1. VBO$_4$ in I4$_1$/amd, tetragonal: PBE ΔH$_f$ -2.12 eV atom⁻¹
2. LiAlS2 in P41212: r2SCAN+rVV10 total magnetic moment per atom 0.00 μ_B/atom
3. NiAs-type IrSn in P63/mmc: the RPA on formation and cohesion (on PBEsol's orbitals) (remark: from white Sn) RPA-calculated E$_{form}$ -0.30 eV atom⁻¹
4. Mn$_5$CoGa$_2$ in P$\bar{4}$m2, tetragonal: r2SCAN V/N 13.6 Å³/atom
5. Mg2TcO4 in Imm2: PBE ΔH$_f$ -2.15 eV atom⁻¹
6. Ti$_3$Cu$_2$As$_4$ in R$\bar{3}$m, rhombohedral: r2SCAN ΔH$_f$ -0.65 eV atom⁻¹
7. Pb3O4 in Pbam: r2SCAN+rVV10 V/N 16.5 Å³/atom [experiment: Pb3O4 (P42/mbc): volume 18.20 Å³/atom (293 K, diffraction)]
8. Mo2O5 in P21/m: r2SCAN+U maximum local moment m$_{max}$ 1.50 μB, magnetization 0.00 T, magnetic energy difference ΔE = E$_{other}$ − E$_{FM}$ (lowest-energy other order) -9 meV per magnetic atom